Benchmark for SmMgGa (P-62m)

### Volume
| source | value | notes |
|---|---|---|
| DFT-r2SCAN | 23.43 Å³/atom | calculated |
| experiment | 23.43 Å³/atom | diffraction |